According to HSE06, a neutral germanium-on-silicon antisite (Ge_Si) (next to 5 Pt, 2 Si and 1 Ti) in Pt₃TiSi₃Ge (Pm) (32-atom cell) has a DOS near EF (about ±0.4 eV) of 0.360 states/eV per atom.
At the WC level, the TaZrScO₆(100) surface (P4₂nm) (9.6 Å film) shows a valence band maximum below the vacuum level of 7.41 eV.
According to PBEsol, the PtGdSi(110) surface (I4₁md) (4.3 Å film) has a DOS near EF (about ±0.2 eV) of 1.539 states/eV per atom, a spin polarization around the Fermi energy of -42.97 % and a maximum atom-resolved spin moment of 6.912 μB.
According to BEEF-vdW, CuHgCo2S4 (P2/m) (remark: doubtful: it includes the strain energy of another functional's geometry) has a ΔE_mix vs. R3̄m HgCoS₂ and R3̄m CuCoS₂ of 33.21 meV per atom.
According to TM, the InAg₈Au₂(110) surface (C2/m) (7.9 Å film) has a WF of 4.25 eV.
At the MS2 level, AlCuSeTe (Cc) shows a me* of 0.14 m0.
At the PBEsol level, La₄AsTe₃ (Cmmm) shows a DOS near EF (about ±0.4 eV) of 0.552 states/eV per atom.
According to sX-LDA, the AlScGe(100) surface (Cmcm) (9.8 Å film) (remark: doubtful: it includes the strain energy of another functional's geometry) has a surface formation energy of 1.41 J/m^2.
According to r2SCAN, the V₃Ti₂C₄(001) surface (C2/m) (12.7 Å film) has a DOS near EF (about ±0.2 eV) of 0.570 states/eV per atom.
At the PBEsol level, Au₃Mn (I4/mmm) shows a longitudinal sound speed in the polycrystalline material of 3.525 km/s, a transverse elastic wave velocity in the polycrystal of 1.434 km/s and an elastic Debye temperature θD of 190.6 K.
At the LDA level, a neutral vacant sodium site (Va_Na) (site 1 of 2) in SnMnNa₂Se₄ (I4̄) (32-atom cell) shows a total spin magnetic moment of the cell of 1 μB and a maximum atom-resolved spin moment of 4.328 μB.
According to PBEsol, CaNa₂Br₄ (C2/m) has a density of 3.231 g cm⁻³, a mean nearest-neighbour (NN) spacing of 2.853 Å, a unit-cell edge length a of 14.77 Å, a lattice constant b of 4.233 Å, a length of lattice vector c of 7.420 Å and a conventional unit cell angle β of 116.0 deg.
At the HSE06 level, post-perovskite magnesium metagermanate shows a calculated width of the largest electronic gap close to EF of 4.735 eV and a calculated HOMO-LUMO gap of 4.735 eV. When MgGeO3 (Pbca) is measured, the optical gap is 5.68 eV (polycrystal, 295 K, diffuse reflectance).
At the HSE06 level, Cd₆K₃Rb₃AsP₅ (P31m) shows a ΔE_mix vs. P3̄m1 RbKCd₂P₂ and P3̄m1 RbKCd₂As₂ of 0.731 meV per atom.
At the r²SCAN+rVV10 level, an antimony substitutional on phosphorus (Sb_P) in iron(II) diphosphate (Fe₂P₂O₇) (C2/m) (1 in 6) (remark: doubtful: the run may have ended in a false, metastable or unconverged electronic or spin state) shows a substitution energy of 3.81 eV.
According to HISS, a selenium substitutional on indium (Se_In) in wurtzite indium monoarsenide (1 in 18) has a calculated width of the largest electronic gap close to EF of 0.674 eV and a maximum atom-resolved spin moment of 0.037 μB. When InAs (wurtzite, P63mc) is measured, the band gap is 0.44 eV (nanostructure, 300 K, polarized photocurrent spectroscopy).
According to BLYP, AgCuSc₂O₄ (P2/m) has a calculated E_gap of 2.21 eV.
At the r²SCAN+rVV10 level, the Sn₂Ge₃SeTe₄(112̄0) surface (R3m) (8.7 Å film) (remark: doubtful: it includes the strain energy of another functional's geometry) shows a surface formation energy of 0.39 J/m^2.
At the r2SCAN level, Mo substituting for V in VInF3 (Pm-3m) (1 in 6) shows a unit-cell edge length a of 4.196 Å and a change in average atomic volume of 1.490 %.
At the r²SCAN+SOC level, a tantalum substitutional on titanium (Ta_Ti) in Nb₂Ti (I4/mmm) (1 in 9) (remark: doubtful: it includes the strain energy of another functional's geometry) shows a substitution energy of -0.14 eV.
At the HSE06 level, tricalcium dinitride (Ca₃N₂) (C2/m) shows a calculated E_gap of 2.38 eV. In the lab, Ca3N2 (α, anti-bixbyite, Ia-3) shows a band gap of 1.55 eV.
At the WC level, the In₃Ag₇(100) surface (C2/m) (14.6 Å film) (remark: doubtful: it includes the strain energy of another functional's geometry) shows a surface formation energy of 1.02 J/m^2.
According to sX-LDA, the (100) surface of TaVO5 (P4/n) (10.2 Å film) (remark: doubtful: the cell's symmetry or starting geometry may have kept it from a lower structure) has a calculated direct band gap of 2.935 eV.
According to r²SCAN+SOC, the monoclinic Pt₃Si(110) surface (13.6 Å film) has a DOS near EF (about ±0.2 eV) of 0.467 states/eV per atom.
According to r²SCAN+SOC, AlPd₂Pt (I4/mcm) has a calculated E_gap of 0.00 eV.
At the PBEsol level, Ga₃Pt₃Mg (R3̄) shows a volume per atom of 16.1 Å³ per atom.
At the r2SCAN level, a neutral iridium-on-rhodium antisite (Ir_Rh) in RhIrBaP₂ (I4̄m2) (25-atom cell) shows an average outward displacement of the defect's nearest neighbors of -0.007 Å and a largest displacement of a host atom of 0.009 Å.
According to PET-OMat-S (machine-learned potential), a neutral vacant hydrogen site (Va_H) (1-fold site) in AlK₂H₅ (P4/mmm) (32-atom cell, from the pure elements) has an energy of formation of 1.02 eV.
According to HSE06, a magnesium substitutional on cadmium (Mg_Cd) (site 4 of 4) in HgCd₂Te₃ (P3m1) (1 in 12) has a calculated width of the largest electronic gap close to EF of 0.813 eV and a calculated HOMO-LUMO gap of 0.813 eV.
According to r²SCAN+D3(BJ)-ATM, a neutral O interstitial in TaSn2 (P3112) (27-atom cell) has a DOS near EF (about ±0.4 eV) of 0.379 states/eV per atom.
According to v2-sregTM, PrMnSi (P4/nmm) has a net magnetization of 1.40 μ_B/atom.
At the HSE12 level, ordered Ga₀.₅Al₀.₅Sb (I4̄2d) shows a calculated width of the largest electronic gap close to EF of 1.591 eV and a calculated HOMO-LUMO gap of 1.591 eV.